DFT results

We ran HSE06 on hafnium incorporated on the titanium sublattice (Hf(Ti)) (6-fold site) in rhombohedral LiScTi2O6 (R3) (1 out of 8) and found that its a-axis lattice constant is 5.150 Å, its c is 13.81 Å, its average bond length at the dopant site (6 nearest neighbors) is 2.074 Å and its relative change in volume per atom is 2.063 %.

We ran r2SCAN+rVV10 on bromine incorporated on the sulfur sublattice (Br(S)) (site 5 of 5) in trigonal Cd4Zn4S5Te3 (P3m1) (1 out of 15) and found that its theoretical energy of the lowest unoccupied state relative to the highest occupied state is 0.000 eV.

We ran r²SCAN on orthorhombic Ga2Al2PSb3 (Pmm2) and found that its electron effective mass is 0.14 m₀.

When P substituting for S in a sheet of MoSSe (1 in 12) is calculated with HSE06 (remark: doubtful), the ionization potential is 6.3 eV.

When the (110) tetragonal Ti3Ta2Ru4Co surface (P4mm) (6.4-Å-thick slab) is calculated with LDA, the DOS near E_F (about ±0.2 eV) is 0.817 states/eV per atom.

We ran HSE06 on a neutral interstitial carbon atom (C(i)) in hexagonal Sc3O (P6322) (24 atoms per supercell) and found that its DOS near E_F (about ±0.4 eV) is 0.757 states/eV per atom.

We ran HSE06 on the (101) tetragonal Sc5Ag4Zn surface (P4/mmm) (6.6-Å-thick slab) (remark: doubtful: it includes the strain energy of another functional's geometry) and found that its surface energy per unit area is 1.4 J/m².

When the (110) tetragonal TaWMo2 surface (P4/mmm) (9.0-Å-thick slab) is calculated with LDA, the vacuum work function is 4.5 eV.

We ran PET-OMat-S+D3(BJ) (machine-learned potential) on rhombohedral Ga6N5P (R3) and found that its Θ_D (elastic) is 570.3 K.

When a neutral gallium vacancy (V(Ga)) (site 3 of 6) in monoclinic Ga2NAs (Pm) (24 atoms per supercell) is calculated with r²SCAN, the largest atomic shift in the host crystal is 0.389 Å.

When a neutral gallium vacancy (V(Ga)) (site 2 of 4) in orthorhombic InGa4AlP6 (Pmm2) (24 atoms per supercell) is calculated with r²SCAN, the average outward movement of the atoms coordinating the defect site is -0.021 Å and the largest atomic shift in the host crystal is 0.130 Å.

We ran OFR2 on neutral antisite scandium on the palladium sublattice (Sc(Pd)) (12-fold site) in tetragonal ScPd5S (P4/mmm) (28 atoms per supercell) and found that its DOS near E_F (about ±0.4 eV) is 0.458 states/eV per atom.

We ran r²SCAN on a neutral Cr vacancy in CrAlF6 (P-31c) (48-atom cell) and found that its net magnetic moment of the simulation cell (spin only) is 12 μ_B and its largest on-site spin moment is 2.372 μ_B.

When bromine incorporated on the sulfur sublattice (Br(S)) (next to 3 Pt) in trigonal Sn2Pt3S2Se8 (P3m1) (1 out of 6) is calculated with HSE06+D3(BJ) (remark: doubtful: a missing or small moment may come from starting with too little spin, or none), the substitutional energy is 0.9 eV.

We ran HISS on 1T-silicon ditelluride and found that its DOS near E_F (about ±0.4 eV) is 0.277 states/eV per atom.

We ran SevenNet-l3i5 (machine-learned potential) on orthorhombic Sr3PbCu2O4F4 (Amm2) and found that its B_0 is 85 GPa.

When orthorhombic CuPtBiS3 (P212121) is calculated with HSE06, the theoretical E_gap is 1.4 eV.

We ran LDA on a neutral sulfur vacancy (V(S)) (site 2 of 3) in trigonal ZrSnS3Te (P3m1) (24-atom supercell, referenced to the pure elements) (remark: doubtful: it includes the strain energy of another functional's geometry) and found that its formation enthalpy is 1.9 eV.

When the (010) monoclinic Cd4SSe3 surface (C2/m) (9.8-Å-thick slab) is calculated with r2SCAN+SOC, the DOS near E_F (about ±0.2 eV) is 0.138 states/eV per atom.

We ran GGA-PBEsol on the (001) orthorhombic Ti2IrRh surface (Cmcm) (6.4-Å-thick slab) and found that its DOS near E_F (about ±0.2 eV) is 0.967 states/eV per atom.

When a two-dimensional (2D) nanosheet of triclinic Re2SSe3 (P-1) (1L) is calculated with HSE06+BSE, the binding energy of the lowest Q = 0 exciton is 0.595 eV and the lowest bright exciton energy is 1.454 eV.

We ran HISS on Zr9Mo4O3 (P63/mmc) and found that its DOS near E_F (about ±0.4 eV) is 0.444 states/eV per atom.

As measured, Na3SbCo2O6 (C2/m) has an ordered moment of 1.79 μB (for Co, 1.5 K, neutron powder diffraction). When Na3SbCo2O6 (C2/m) is calculated with r²SCAN, the largest on-site spin moment is 2.639 μ_B.

In the lab, SrFeO3 (Pm-3m) shows an ordered moment of 2.7 μB (cubic perovskite, for Fe, 77 K, stoichiometric, helical order). We ran r2SCAN-L on cubic perovskite strontium ferrate(IV) and found that its DOS near E_F (about ±0.4 eV) is 0.242 states/eV per atom, its spin polarisation near the Fermi level is -33.74 % and its largest on-site spin moment is 2.863 μ_B.

When chlorine incorporated on the selenium sublattice (Cl(Se)) in tetragonal CdInAlSe4 (I-4) (1 out of 20) is calculated with r²SCAN (remark: doubtful: the moment doesn't fit the electron count, so bands are partly filled on this k-mesh), the net magnetic moment of the simulation cell (spin only) is 0.750 μ_B and the largest on-site spin moment is 0.204 μ_B.

When the (100) tetragonal LaCuCoP2 surface (I-4m2) (5.9-Å-thick slab) is calculated with rMS-RPBEl, the DOS near E_F (about ±0.2 eV) is 0.528 states/eV per atom, the spin polarisation near the Fermi level is -24.35 % and the largest on-site spin moment is 1.256 μ_B.

We ran vdW-DF-cx on the (001) tetragonal CaMg4Au2 surface (P42/mnm) (6.7-Å-thick slab) and found that its vacuum work function is 3.1 eV.

We ran mTASK on antimony incorporated on the magnesium sublattice (Sb(Mg)) in tetragonal Rb3MgH5 (I4/mcm) (1 out of 4) and found that its net magnetic moment of the simulation cell (spin only) is 1.01 μ_B and its largest on-site spin moment is 0.286 μ_B.

When a two-dimensional (2D) nanosheet of Hf2ZrS4Se2 is calculated with r²SCAN, the ionization potential is 6.3 eV.

When trigonal MgCd3Cu6Ga2 (P3m1) is calculated with GGA-PBEsol, the DOS near E_F (about ±0.4 eV) is 0.203 states/eV per atom and the mixing enthalpy with respect to P63/mmc Mg2Cu3Ga and P63/mmc Cd2Cu3Ga is -9.289 meV per atom.

We ran GGA-PBEsol on MgY4Te5 (I4/m) and found that its DOS near E_F (about ±0.4 eV) is 0.570 states/eV per atom.

When neutral antisite calcium on the lanthanum sublattice (Ca(La)) in rhombohedral BaCa2LaAg4 (R-3m) (32-atom supercell, referenced to the pure elements) is calculated with r2SCAN+D3(BJ)-ATM, the formation enthalpy is 0.2 eV.